SrScCuTe3 (P21/m); PET-OMat-S (machine-learned potential); lowest zone-center optical phonon frequency (negative if imaginary) 31.35 cm^-1; lattice thermal conductivity (κxx + κyy + κzz)/3 at 300 K 1.141 W/(m K); isotopically pure lattice thermal conductivity κ_pure at 300 K, averaged over x, y and z 1.145 W/(m K)
Sr2PdO3 (Immm, orthorhombic); DFT-r2SCAN; a-axis length 3.533 angstrom; length of lattice vector b 4.000 angstrom; unit-cell parameter c 12.80 angstrom; density ρ 6.053 g cm⁻³; average nearest-neighbor distance 2.172 angstrom; mean interatomic distance between palladium and its 4 nearest neighbouring atoms 2.025 angstrom [experiment: a = 3.534, b = 3.982, c = 12.841 Å (single crystal, 296 K, single-crystal X-ray diffraction, on the paper's own axes), density 6.06 g/cm³ (X-ray density, X-ray powder diffraction)]
IrInO4 (I41md); SevenNet-l3i5 (machine-learned potential); heat of formation -0.98 eV/atom
Ti2MoAl5 (Pmm2, orthorhombic); MACE-MPA-0 (machine-learned potential); heat of formation -0.33 eV/atom
Ti3Sn2S5Se5 (P3m1, trigonal), 4 GPa; rVV10; mean atomic volume 20.9 Å^3/atom
MgZn3SeTe3 (R3m, rhombohedral); PET-MAD-S 1.6 (machine-learned potential); C44 17.88 GPa; νH 0.303; polycrystalline longitudinal sound velocity 3.884 km s⁻¹; polycrystalline transverse sound velocity 2.065 km s⁻¹; elastic-constant Debye temperature TD 226.1 K
Sn2SiGe2 (R3m), at 2 GPa; DFT-r2SCAN; a-axis length 4.184 angstrom; unit-cell parameter c 51.71 angstrom; density ρ 5.219 g cm⁻³; average nearest-neighbor distance 2.516 angstrom; distance from tin to the closest atom in its first coordination shell 2.558 angstrom; longest Sn–neighbour distance in the first coordination sphere 2.780 angstrom
SbRh3 (Pm-3m, cubic), (001) plane strained biaxially by +2.4%; OFR2; mean atomic volume 15.3 Å^3/atom
orthorhombic cesium lead bromide; DFT-r2SCAN; lowest zone-center optical phonon frequency (negative if imaginary) 19.14 cm^-1
InAl3Sb4 (I-42m, tetragonal), (100) plane strained biaxially by -2%; DD-r2SCANH; calculated bandgap energy 1.59 eV
PtClBr3 (Cc, monoclinic); DFT-r2SCAN; CBM effective mass 2.15 m₀
RbCaH2F (P4/mmm, tetragonal); DSH; calculated Eg (direct) 6.168 eV